According to PET-OMat-S (machine-learned potential), ReMo3O12 (space group Im-3m) has a polycrystalline longitudinal sound velocity of 8.729 km/s, a vt (polycrystal) of 5.180 km/s and a θD from elastic constants of 711.0 K.

At the GAM level, Sr3SnS (space group Pm-3m) shows a polycrystalline longitudinal sound velocity of 3.832 km/s, a vt (polycrystal) of 2.302 km/s and a θD from elastic constants of 225.8 K.

According to PBEsol, B1 LaN has a polycrystalline longitudinal sound velocity of 5.618 km/s, a vt (polycrystal) of 3.140 km/s and a θD from elastic constants of 396.5 K. Experimentally, it has a Debye temperature of 300 K (B1, calorimetric, computed per mole of metal atoms only, low-temperature specific heat).

According to MACE-MPA-0 (machine-learned potential), GdGaO3 (space group Pm-3m) has a polycrystalline longitudinal sound velocity of 6.155 km/s, a vt (polycrystal) of 3.308 km/s and a θD from elastic constants of 487.6 K.

According to PBEsol, ZrS (space group P6_3/mmc) has a polycrystalline longitudinal sound velocity of 6.784 km/s, a vt (polycrystal) of 3.905 km/s and a θD from elastic constants of 501.0 K.

According to PET-OMat-S (machine-learned potential), BaCrSe3 (space group Pm-3m) (remark: not the ground state) has a polycrystalline longitudinal sound velocity of 3.320 km/s, a vt (polycrystal) of 1.320 km/s and a θD from elastic constants of 151.5 K.

At the SevenNet-l3i5 (machine-learned potential) level, AsCu3 (space group Pm-3m) shows a polycrystalline longitudinal sound velocity of 3.953 km/s, a vt (polycrystal) of 1.080 km/s and a θD from elastic constants of 155.3 K.

According to r2SCAN, MoCo5 (space group Cmmm) has a polycrystalline longitudinal sound velocity of 6.021 km/s, a vt (polycrystal) of 3.281 km/s and a θD from elastic constants of 484.9 K.

At the PET-OMAD-S (machine-learned potential) level, AuPAs (space group P2_13) shows a polycrystalline longitudinal sound velocity of 4.211 km/s, a vt (polycrystal) of 2.018 km/s and a θD from elastic constants of 255.5 K.

According to SevenNet-l3i5 (machine-learned potential), Ta6InSn (space group Pm-3) has a polycrystalline longitudinal sound velocity of 3.976 km/s, a vt (polycrystal) of 1.678 km/s and a θD from elastic constants of 211.9 K.

According to PBEsol, ordered AlSb0.875As0.125 (space group Fmm2) has a polycrystalline longitudinal sound velocity of 4.782 km/s, a vt (polycrystal) of 2.673 km/s and a θD from elastic constants of 290.1 K.

According to LDA, FePt6Cu (space group P4/mmm) has a polycrystalline longitudinal sound velocity of 4.641 km/s, a vt (polycrystal) of 2.293 km/s and a θD from elastic constants of 318.7 K.

At the SevenNet-l3i5 (machine-learned potential) level, Ru7Co (space group Fm-3m) shows a polycrystalline longitudinal sound velocity of 6.078 km/s, a vt (polycrystal) of 2.787 km/s and a θD from elastic constants of 391.5 K.

According to MACE-MPA-0 (machine-learned potential), BaAlO3 (space group Pm-3m) (on the lattice of BaInO3) has a polycrystalline longitudinal sound velocity of 4.347 km/s, a vt (polycrystal) of 2.616 km/s and a θD from elastic constants of 344.1 K.

According to GAM, zinc-blende ZnPo has a polycrystalline longitudinal sound velocity of 2.718 km/s, a vt (polycrystal) of 1.519 km/s and a θD from elastic constants of 152.6 K.

At the r2SCAN level, Fe7Co (space group I4/mmm) shows a polycrystalline longitudinal sound velocity of 5.928 km/s, a vt (polycrystal) of 3.051 km/s and a θD from elastic constants of 449.4 K.

According to r2SCAN, Ti5Cu6Al (space group Immm) has a polycrystalline longitudinal sound velocity of 5.727 km/s, a vt (polycrystal) of 2.856 km/s and a θD from elastic constants of 395.4 K.

According to SevenNet-l3i5 (machine-learned potential), cubic Laves phase LaAl2 (space group Fd-3m) has a polycrystalline longitudinal sound velocity of 4.221 km/s, a vt (polycrystal) of 1.773 km/s and a θD from elastic constants of 211.2 K. Experiment gives LaAl2 (Fd-3m) a Debye temperature of 352 K (calorimetric, low-temperature heat capacity).

At the PET-OMat-S (machine-learned potential) level, A15 Nb3Au shows a polycrystalline longitudinal sound velocity of 4.360 km/s, a vt (polycrystal) of 1.648 km/s and a θD from elastic constants of 212.4 K. When Nb3Au (Pm-3n) is measured, the Debye temperature is 280 K (A15, calorimetric).

According to r2SCAN, CsYbBr3 (space group Pm-3m) has a polycrystalline longitudinal sound velocity of 3.004 km/s, a vt (polycrystal) of 1.713 km/s and a θD from elastic constants of 171.7 K.

At the MACE-MPA-0 (machine-learned potential) level, MgCo2 (space group Fd-3m) shows a polycrystalline longitudinal sound velocity of 5.913 km/s, a vt (polycrystal) of 3.126 km/s and a θD from elastic constants of 437.2 K.

According to HSE06, SrIn (space group Cmcm) has a polycrystalline longitudinal sound velocity of 3.344 km/s, a vt (polycrystal) of 2.007 km/s and a θD from elastic constants of 201.0 K.

According to PBEsol, RbKZnS (space group F-43m) has a polycrystalline longitudinal sound velocity of 3.207 km/s and a reciprocal of the direction-averaged inverse hole effective mass of 0.653 m0.

According to PBEsol, ScAgIn2 (space group Fm-3m) has a polycrystalline longitudinal sound velocity of 3.661 km/s, a vt (polycrystal) of 1.679 km/s and a θD from elastic constants of 205.8 K.